{"formula": "InNHBr", "sg": "Pmn21", "case": "(010) surface", "xc": "HSE06, as a correction to r²SCAN+rVV10", "HSE06 ionisation potential (IP) for the lowest-energy facet [eV]": 7.17, "electron affinity χ calculated with HSE06 [eV]": 4.55}
{"formula": "Mo2SeS3", "sg": "P3m1", "expt.": "Mo2SeS3 (alloy, P63/mmc): optical gap = 1.79 eV (1 layer, photoluminescence)", "xc": "G0W0@r²SCAN", "calculated G0W0 band gap [eV]": 1.16}
{"formula": "CaP2O6N2H6", "sg": "P-3, #147", "xc": "HSE06", "calculated min. direct gap [eV]": 7.41}
{"formula": "Nb7In2C6", "sg": "R-3m, #166", "xc": "r2SCAN", "bulk modulus [GPa]": 213}
{"formula": "InAlP2", "sg": "P-4m2, #115", "xc": "r2SCAN", "crystallographic density Dx [g/cm^3]": 3.68, "formation energy with respect to competing phases [meV per atom]": 14, "atomisation energy per atom [eV per atom]": 3.74}
{"formula": "DyCuO2", "sg": "P63/mmc", "case": "(10-10) surface", "xc": "r2SCAN", "surface energy γ [J m⁻²]": 0.9}
{"formula": "Y4RhSe3", "sg": "Cmcm, #63", "xc": "r2SCAN", "volume per atom [Å³ per atom]": 25}
{"formula": "Cs3AsO(010) surface", "sg": "Cm, #8", "xc": "r2SCAN", "E_vac − EF [eV]": 1.8}
{"formula": "TlSr5Zn12O18", "sg": "Pm", "xc": "HSEsol", "volume per atom [Å³ per atom]": 12}
{"formula": "LaIr2Zn2", "sg": "P4/mmm, #123", "xc": "r2SCAN", "magnetization M [μ_B/atom]": 0.0}
{"formula": "YInP2", "sg": "P3m1, #156", "xc": "r²SCAN+rVV10", "ΔEf [eV per atom]": -0.9}
{"formula": "Ga7Se10", "sg": "R32, #155", "xc": "r2SCAN", "ΔEf [eV per atom]": -0.7}
{"formula": "Mn4GaSe8", "sg": "F-43m, #216", "xc": "r²SCAN+rVV10", "ΔEf [eV per atom]": -0.7}
{"formula": "ScNbC2", "sg": "I41/amd, #141", "xc": "r2SCAN", "ΔEf [eV per atom]": -0.7}
{"formula": "CaAl2O4", "sg": "P21/m", "case": "interstitial H", "xc": "the study of a defect (r²SCAN, against HSE06's band edges)", "E_form (mid-gap Fermi level, growth conditions favoring the defect) [eV]": 1.92}
{"formula": "NiCuP6", "sg": "Pn-3, #201", "xc": "r2SCAN", "magnetization M [μ_B/atom]": 0.0}
{"formula": "Ti6In2Al2N3", "sg": "R-3m", "case": "(0001) surface", "xc": "r2SCAN", "surface energy γ [J m⁻²]": 0.4}
{"formula": "Y5Ir3", "sg": "P4/ncc", "xc": "r2SCAN", "magnetization M [μ_B/atom]": 0.0}
{"formula": "Mn2IrAu", "sg": "P4/mmm", "xc": "r2SCAN", "crystallographic density Dx [g/cm^3]": 13.81, "formation energy with respect to competing phases [meV per atom]": -12, "atomisation energy per atom [eV per atom]": 4.66, "total DOS at the Fermi energy [per eV per atom]": 0.23}
{"formula": "Pt5Au", "sg": "Pmmn, #59", "xc": "r2SCAN", "rigidity modulus [GPa]": 49, "Young's modulus [GPa]": 137}
{"formula": "Cu3Al7O12", "sg": "P-31m", "xc": "r2SCAN", "volume per atom [Å³ per atom]": 9}
{"formula": "CuNbO4", "sg": "P2/c, #13", "xc": "r2SCAN", "ΔEf [eV per atom]": -1.8}
{"formula": "BaZr2Si2O", "sg": "Pmmn", "xc": "r2SCAN", "ΔEf [eV per atom]": -1.5}
{"formula": "SrAl2O4", "sg": "Pnma, #62", "case": "point defect Ag_i", "xc": "the study of a defect (r²SCAN, against HSE06's band edges)", "E_form (mid-gap Fermi level, growth conditions favoring the defect) [eV]": 7.30, "interstitial incorporation energy of silver from its elemental phase, with the Fermi level at the centre of the band gap [eV]": 7.30}